Simulation summary

Formula, Space group, Case, Theory, Result, lab value
monoclinic NbSbO4, Cc, -, r2SCAN+rVV10, mass per unit volume 5.71 g/cm³; energy relative to competing phases 7 meV per atom; crystal binding energy relative to isolated atoms 5.84 eV per atom, "NbSbO4 (stibiocolumbite, Pna21): density 5.68 g/cm³ (calculated from unit cell, X-ray)"
Cs2PbI2Br2, I4/mmm, -, "r2SCAN+rVV10, averaged at 300 K", direction-averaged hole mass 0.38 mₑ, -
Li3PO2S2, P21/c, gap: G0W0, G0W0 from r2SCAN, "calculated lowest direct QP bandgap (G0W0, before subtracting the exciton binding energy) 6.33 eV", -
tetragonal WNbLiO6, P-42_1m, -, r2SCAN meta-GGA, ΔEf -2.58 eV per atom, -
orthorhombic InZn2AgTe4, Pmn2_1, -, r2SCAN+rVV10, "electron effective mass for density of states calculations 0.10 mₑ; electron effective mass in the lightest direction 0.10 mₑ; maximum directional electron effective mass 0.12 mₑ; vertical energy gap from the conduction band edge to the next band up 0.44 eV; m*_DOS,h 0.84 mₑ; lowest hole effective mass in any crystal direction 0.44 mₑ", -
trigonal NaTaB2O6, P-31c, -, r2SCAN meta-GGA, mass per unit volume 4.81 g/cm³; energy relative to competing phases 28 meV per atom; crystal binding energy relative to isolated atoms 6.57 eV per atom, -
SrTeO3, Ama2, -, BEEF-vdW, calculated smallest direct gap 2.09 eV, -
tetragonal PaBiO4, I4_1/amd, -, DFT (PBEsol), high-frequency dielectric constant 7.04; lowest optical phonon frequency ω_opt(Γ) 81 cm-1; highest zone-centre vibrational frequency including the LO shift 623 cm-1; average frequency of the IR-active modes 179 cm-1, -
zinc-blende CdTe, F-43m, start: HSE06, GW (G0W0 from HSE06), calculated band gap Eg 1.91 eV, band gap 1.45 eV (298 K)
Ta4RuP, P4/mcc, -, DFT (PBEsol), ΔEf -0.38 eV per atom, -
tetragonal PbCaBa2F8, I4/mmm, -, r2SCAN meta-GGA, cell volume per atom 17.5 Å³ per atom, -
Cu3AuTiSe4, P-43m, -, r2SCAN+rVV10, cell volume per atom 20.7 Å³ per atom, -
orthorhombic Ga2Er, Imma, -, "a learned potential, at 300 K with vibrations, on a structure that the potential relaxed and DFT didn't", vibrationally corrected equilibrium volume at 300 K (machine learning interatomic potential) 19.76 Å³ per atom, Ga2Er (P6/mmm): volume 20.26 Å³/atom (diffraction)
enargite Cu3AsS4, -, -, r2SCAN+rVV10, highest hole effective mass in any crystal direction 1.36 mₑ; vertical energy spacing from the valence band edge to the next band below 0.05 eV; closest approach in energy of the next band to the lowest conduction band in the vicinity of the CBM 0.20 eV; smallest separation ΔE_min to the next band for near-edge hole states 0.01 eV; larger of the average electron and hole effective masses 0.93 mₑ, -
hexagonal HfSc2O, P6_3/mmc, -, r2SCAN meta-GGA, "r2SCAN square-wire resistivity ρ (w = 8 nm, T = 300 K) 50.9 μΩ cm", -
orthorhombic tin(II) selenide, Cmc2_1, -, r2SCAN+rVV10, net magnetic moment μ 0.00 μ_B/atom, -
CsLiMoO4, P3, -, r2SCAN+U, mass per unit volume 3.59 g/cm³; energy relative to competing phases 51 meV per atom, -
hexagonal Ni2BaSi, P6_3/mmc, -, DFT (PBEsol), mass per unit volume 6.11 g/cm³; D(EF) 0.77 per eV per atom, -
CsCl-type LiAg, Pm-3m, compare: structure, LDA against the same structure, total energy in the local density approximation minus that of the lower structure in the attempt's report 8 meV per atom, -
matlockite-type bismuthyl chloride, -, -, r2SCAN+D4, cell volume per atom 18.7 Å³ per atom, "volume 18.49 Å³/atom (293 K, diffraction)"
monoclinic MgTl2SiSe4, Cm, -, an optimally tuned hybrid with spin-orbit coupling, calculated band gap Eg 2.20 eV, -
trigonal PtCu2Br6, P-31m, -, r2SCAN+rVV10, effective mass of electrons 0.53 mₑ, -
AgReO4, I41/a, -, r2SCAN meta-GGA, electronic contribution to the dielectric constant from r2SCAN 4.27, -
monoclinic sodium hexafluorohafnate(IV), P2_1/c, -, r2SCAN meta-GGA, mass per unit volume 4.78 g/cm³; energy relative to competing phases 1 meV per atom; crystal binding energy relative to isolated atoms 5.19 eV per atom, -